| crystal | symmetry | system | method | remark | formation energy [eV/atom] | observed |
|---|---|---|---|---|---|---|
| ordered Sn0.25Ge0.75Cl2 | P-6m2, no. 187 | - | r2SCAN+rVV10 | doubtful: it includes the strain energy of another functional's geometry | -0.78 | - |
| AlNbO4 | Pbcn | - | r2SCAN meta-GGA | - | -3.08 | - |
| Mg2MoN2Br | P-6m2 | - | DFT (PBEsol) | - | -0.60 | - |
| ordered AlAs0.25P0.75 | P-43m, no. 215 | - | DFT (PBE) | - | -0.59 | - |
| ReFeCoNi | Pmmm, no. 47 | - | SevenNet-0 (machine-learned potential) | not the ground state | -0.01 | - |
| SnGeO2 | - | sheet | rev-vdW-DF2 | - | -1.28 | - |
| TiCoPd3Si10 | R3m, no. 160 | - | vdW-DF | doubtful: it includes the strain energy of another functional's geometry | -0.05 | - |
| BaPb3Al2Nb2O12 | I4mm, no. 107 | - | r2SCAN meta-GGA | - | -2.56 | - |
| Cu2NiSn | Fm-3m, no. 225 | - | DFT (PBE) | - | 0.04 | Cu2NiSn (alloy, Fm-3m): formation enthalpy -56.39 kJ/mol (298 K, tin solution drop calorimetry) |
| FeCo2Pt4 | R-3m | - | PET-OMat-S (machine-learned potential) | - | -0.08 | - |
| SrHfAu8Sb4 | C2/m, no. 12 | - | PET-OMAD-S (machine-learned potential) | - | -0.17 | - |
| Cu3AsS3 | R3c, no. 161 | - | PET-MAD-S 1.6 (machine-learned potential) | - | -0.24 | Cu3AsS3 (phase not stated): formation enthalpy -163.9 kJ/mol (298 K, EMF) |
| GaAl2Cl9 | P-3m1 | - | DFT (PBE) | - | -1.08 | - |
| CdCuV2O7 | C2 | - | DFT-LDA | - | -2.03 | - |
| K3Mo2O7Br | P63/mmc, no. 194 | - | TPSS | doubtful: it includes the strain energy of another functional's geometry | -1.99 | - |
| LaAuAl3 | I4mm, no. 107 | - | PET-OMat-S (machine-learned potential) | - | -0.67 | - |
| KNb4O5F | P4/mmm, no. 123 | - | SCAN | doubtful: it includes the strain energy of another functional's geometry | -2.61 | - |
| CrMoO6 | P4/mbm, no. 127 | - | r2SCAN meta-GGA | - | -1.58 | - |
| Al5BN3P3 | Cm, no. 8 | - | MACE-MPA-0 (machine-learned potential) | - | -0.60 | - |
| Na4HgP2 | R-3m, no. 166 | - | r2SCAN meta-GGA | - | -0.47 | - |
| CdSnNSb | P3m1 | - | DFT (PBE) | - | 0.38 | - |
| Sn2CO6 | C222, no. 21 | - | RPBE+D3 | doubtful: it includes the strain energy of another functional's geometry | -0.99 | - |
| Ga3Al3As5Sb | P3m1, no. 156 | - | DFT (PBE) | - | -0.35 | - |
| Ba2OsAlS6 | Fm-3m | - | DFT (PBEsol) | - | -1.04 | - |